Calculated properties

Measurements on SiH3I (P21/c) at ambient pressure find a volume of 19.59 Å³/atom (diffraction). When SiH3I (Cmc21) (at 4 GPa) is calculated with rVV10, the volume is 15.3 Å³ per atom.
Experiment gives WTe2 (orthorhombic, Pmn21) a density of 9.43 g/cm³ (298 K). We ran r²SCAN+rVV10 on hexagonal WTe2 (P-6m2) and found that its lattice parameter a is 3.535 angstrom, its lattice constant c is 7.843 angstrom, its ρ_calc is 8.590 g cm⁻³, its mean distance to the closest neighbouring atom is 2.722 angstrom and its mean nearest-neighbour (NN) distance of tungsten for a coordination number of 6 is 2.722 angstrom.
In experiments on ZrSiS (P4/nmm), the volume is 16.86 Å³/atom (diffraction). We ran r2SCAN on tetragonal ZrSiS (P4/nmm) and found that its volume is 17.1 Å³ per atom.
We ran r²SCAN+D3(BJ) on hexagonal Ca3Mg (P-6m2) and found that its volume is 37.5 Å³ per atom.
We ran HSE06 on trigonal SrRuIrS6 (P312) and found that its computed band gap is 0.00 eV.
When rhombohedral HfCuPd3Zn (R3m) is calculated with HSE06, the computed band gap is 0.00 eV.
When HgZn2S2Te (P3m1) is calculated with PET-OMat-S (machine-learned potential) (remark: without LO-TO splitting), the maximum zone-center phonon frequency (no LO-TO splitting) is 298 1/cm.
We ran LDA (VWN) on trigonal ordered Hf0.5Zr0.5STe (P-3m1) and found that its electronic DOS in a window of about ±0.2 eV centered on the Fermi energy is 0.330 states/eV per atom.
When GaSb3Se4Te2 (R3m) is calculated with HSE06 (remark: doubtful), the computed lowest direct bandgap is 0.662 eV.
Measurements on unstrained Ta (Im-3m) find a volume of 18.01 Å³/atom (diffraction). When cubic Ta (Im-3m) (ε_[111] = +1.2%, uniaxial) is calculated with AM05+SOC, the volume is 17.7 Å³ per atom.
As measured, unstrained Ba5Ta4O15 (P-3m1) has a volume of 14.29 Å³/atom (298 K, diffraction). We ran r²SCAN50 on hexagonal perovskite Ba5Ta4O15 (ε_[1-100] = -1.6%, uniaxial) and found that its volume is 13.9 Å³ per atom.
We ran LDA on cubic ZrNiCuAl (F-43m) and found that its electronic DOS in a window of about ±0.2 eV centered on the Fermi energy is 0.431 states/eV per atom and its mean magnitude of the group velocity on the Fermi surface is 3.902 10⁵ m/s.
When monoclinic TeCl3 (Cm) (at 4 GPa) is calculated with HSE06+D3, the lattice parameter a is 6.032 angstrom, the cell length b is 10.93 angstrom, the lattice constant c is 6.417 angstrom, the ρ_calc is 3.874 g cm⁻³, the mean distance to the closest neighbouring atom is 2.439 angstrom and the shortest Cl–neighbor distance in the first coordination shell is 2.368 angstrom.
When La2YCu3O6 (C2/m) is calculated with r²SCAN+D3(BJ)-ATM (remark: doubtful), the electron band mass is 0.74 m_0.
We ran r2SCAN on Co5Al4Si (P4/mmm) (remark: doubtful) and found that its volume is 11.1 Å³ per atom.
We ran r2SCAN on tetragonal MgCu2SiTe4 (I-42m) and found that its ΔEf is -0.34 eV per atom.
When trigonal MgAu2ZnIn (P3m1) is calculated with PET-MAD-S 1.6 (machine-learned potential), the bulk modulus is 83 GPa.
When Cd2Sc3InO8 (R-3m) is calculated with PBEsol, the static relative permittivity is 15.0.
We ran r2SCAN on Al3GaInN5 (Imm2) (on the lattice of Sc3GaInN5) and found that its mean distance to the closest neighbouring atom is 2.080 angstrom and its average distance from the Al site to its 6 nearest neighbors is 2.226 angstrom.
When orthorhombic TaGa (Cmcm) is calculated with HSE06, the volume is 16.2 Å³ per atom.
We ran r2SCAN on rhombohedral InAl6N7 (R3m) (ε_[0001] = +0.5%, uniaxial) (remark: without LO-TO splitting) and found that its maximum zone-center phonon frequency (no LO-TO splitting) is 880 1/cm.
When SrCd2Ga2 (I4/mmm) is calculated with MACE-MPA-0 (machine-learned potential), the volume is 24.3 Å³ per atom.
We ran r2SCAN on trigonal RuAl3 (P-3m1) and found that its volume is 15.0 Å³ per atom.
When orthorhombic Ga2AlSb2As (Imm2) is calculated with SevenNet-0 (machine-learned potential) (remark: without LO-TO splitting), the maximum zone-center phonon frequency (no LO-TO splitting) is 295 1/cm.